{"formula": "ScFe3O6", "sg": "#146", "xc": "PBE", "calculated band-gap energy [eV]": 0.5}
{"formula": "Ti6BiSb", "sg": "#187", "xc": "PBE", "atomic volume [A^3/atom]": 18}
{"formula": "Ca2TiNbO6", "sg": "#123", "case": "keeping the Pb2TiNbO6 lattice", "xc": "LDA", "DOS within ~0.2 eV of EF [states/eV per atom]": 0.210}
{"formula": "hexagonal diamond (carbon)", "xc": "r2SCAN", "calculated band-gap energy [eV]": 3.6, "measured": "C (diamond, Fd-3m): band gap = 5.45 eV (undoped)"}
{"formula": "CrNiAs", "sg": "#189", "xc": "AM05", "remark": "doubtful: it includes the strain energy of another functional's geometry", "formation enthalpy [eV atom⁻¹]": -0.2}
{"formula": "Sr2HfSnO6", "sg": "#87", "case": "(001) in-plane biaxial strain of -3%", "xc": "HSE06", "calculated min. direct gap [eV]": 6.427}
{"formula": "Mn (manganese metal)", "sg": "#229", "xc": "PBEsol", "total DOS at the Fermi energy [states/eV per atom]": 2.137, "⟨vF⟩ [10⁵ m/s]": 3.255}
{"formula": "3R-molybdenum(IV) sulfide", "sg": "#160", "xc": "GFN1-xTB (tight binding)", "remark": "doubtful: it relaxed to a cell whose proportions differ from the given one's by over 8%", "atomic volume [A^3/atom]": 18, "measured": "volume = 17.73 Å³/atom (diffraction)"}